Simulation summary

* Al5P2As3 (space group I-4m2), (100) surface, 5.9 Å film: DFT (LDA) EA 5.36 eV
* 2H-tungsten(IV) sulfide, freestanding sheet, 2-layer stack: DFT (LDA) EA 4.20 eV [measured: WS2 (R3m): electron affinity = 3.62 eV (film, 1 layer, inverse photoemission with UPS)]